First-principles data

| Crystal | Symmetry | System | Method | Remark | Result | experiment |
|---|---|---|---|---|---|---|
| PtZrAs<sub>2</sub>Cl<sub>2</sub> | P2/m | - | MACE-MPA-0 (machine-learned potential) | - | ΔE<sub>f</sub> -0.51 eV per atom | - |
| beta-quartz GeO<sub>2</sub> | - | - | HSE06@PBE | - | computed smallest valence-to-conduction band gap at the same k-point 4.893 eV | GeO2 (rutile, P42/mnm): band gap 4.68 eV |
| Cs2S | P63/mmc | - | PBE+D3 | - | isotropic shear modulus μ (Hill approximation) 8.57 GPa; Hill-averaged Young's modulus 22.02 GPa; elastic modulus C<sub>11</sub> 33.23 GPa; elastic modulus C<sub>12</sub> 22.01 GPa; elastic modulus C<sub>13</sub> 7.50 GPa | - |
| monoclinic In<sub>2</sub>Ge<sub>2</sub>O<sub>7</sub> | - | - | DFT (PBEsol) | - | lowest ω<sub>opt</sub>(Γ) (< 0 if imaginary) -54.97 cm^-1; orientationally averaged electronic relative permittivity ε<sub>r</sub>,∞ 3.940; direction-averaged n(0) 1.985 | - |
| SnGeSi2O8 | C2 | +2.4% biaxial strain in the (100) plane | SCAN | - | computed band gap 3.83 eV | - |
| Zn<sub>3</sub>HgCdTe<sub>5</sub> | Cm | +3% [001] uniaxial strain, lateral dimensions fixed | HSE06@PBE | - | computed smallest valence-to-conduction band gap at the same k-point 1.274 eV | - |
| SnPbSeTe | P4/mmm | (001)-plane biaxial strain: +1.2% | WC | - | strain energy 3.862 meV per atom; mean in-plane stress (negative in compression) 1.625 GPa | - |
| PbZrH<sub>3</sub> | Cmcm | - | PW91 | - | density of states within about 0.2 eV of the Fermi energy 0.204 states/eV per atom | - |
| TaNbCo4 | F-43m | -1% uniaxial strain along [001] | DFT (PBE) | - | net magnetization 0.15 μ_B/atom | - |
| OsSi | P2<sub>1</sub>3 | same cell size and shape as FeSi | GW (G0W0@PBE) | doubtful: the step to a band edge, which was taken from another method's bands, may not hold here | computed smallest valence-to-conduction band gap at the same k-point 0.444 eV | unstrained OsSi (cubic FeSi type, P213): band gap 0.34 eV (300 K) |
| Ni<sub>3</sub>PtFe<sub>8</sub> | P-3m1 | - | DFT (PBEsol) | - | a-axis lattice constant 2.544 Å; length of lattice vector c 24.83 Å; mass per unit volume 9.757 g cm⁻³; nearest-neighbor distance averaged over all atoms 2.494 Å | - |
| Co2PtPdSi2 | P-4m2 | +3% uniaxial strain along [001] | WC | - | density of states within about 0.2 eV of the Fermi energy 0.542 states/eV per atom | - |
| ordered Ga<sub>0.5</sub>Al<sub>0.5</sub>P | P-4m2 | same cell size and shape as GaAlAs<sub>2</sub> | DFT (PBEsol) | without LO-TO splitting | highest optical phonon frequency at Γ 376 cm^-1 | - |
| ordered Cd<sub>0.5</sub>Hg<sub>0.5</sub>S | P3m1 | (0001)-plane biaxial strain: +1.5% | DFT (PBEsol) | - | out-of-plane strain normal to (0001) -1.405 % | - |
| In<sub>2</sub>Sc<sub>2</sub>YN<sub>5</sub> | R-3m | (11-20)-plane biaxial strain: -1% | MACE-MPA-0 (machine-learned potential) | - | V/N 12.5 Å^3/atom | - |
| Zn<sub>2</sub>Ti | P6<sub>3</sub>/mmc | -1% [11-20] uniaxial strain | DFT (PBE) | - | a-axis lattice constant 5.072 Å; length of lattice vector c 8.185 Å; mass per unit volume 6.548 g cm⁻³; nearest-neighbor distance averaged over all atoms 2.621 Å; smallest first-neighbour distance of zinc 2.438 Å; d<sub>max</sub> from Zn to its first coordination shell 2.955 Å | unstrained Zn2Ti (MgZn2 type (C14), P63/mmc): a = 5.064, c = 8.21 Å (X-ray diffraction) |
| TeO<sub>2</sub> | P2<sub>1</sub>2<sub>1</sub>2<sub>1</sub> | - | DFT (PBE) | doubtful: it relaxed to a cell whose proportions differ from the given one's by over 8% | V/N 15.7 Å^3/atom | volume 15.23 Å³/atom (diffraction) |
| NiPd<sub>3</sub>GeSi<sub>3</sub> | Pm | - | DFT (PBEsol) | - | ΔE<sub>f</sub> -0.56 eV per atom | - |
| Ti5NbO10 | Amm2 | - | DFT (PBEsol) | - | ΔE<sub>f</sub> -2.90 eV per atom | - |
| TaLuO<sub>4</sub> | P-4m2 | - | GW (G0W0@PBE) | doubtful | computed band gap 2.28 eV | - |
| MnPdGe | P-62m | no spin | revPBE | doubtful: it includes the strain energy of another functional's geometry | total energy relative to the ferromagnetically initialized calculation 1287 meV per Mn atom | - |
| GaIn<sub>2</sub>Y<sub>3</sub>N<sub>6</sub> | P4mm | - | DFT (PBE) | - | electron band mass 0.10 m0 | - |
| Zn<sub>2</sub>MgO<sub>3</sub> | Cm | -1% [010] uniaxial strain | rigid-ion Morse (force field) | - | V/N 11.7 Å^3/atom | - |
| InScN2 | P3m1 | +1% uniaxial strain along [1-100] | DFT (PBEsol) | - | ⟨ε<sub>⊥</sub>⟩ -0.398 % | - |